FeNbO4 (P2/c): theory against experiment

Band gap
- expt.: 2.04 eV (optical gap, monoclinic, powder, diffuse reflectance)
- calculated, r2SCAN+U: 2.90 eV

Volume
- expt.: 10.82 Å³/atom (diffraction)
- calculated, r2SCAN+U: 12.4 Å³/atom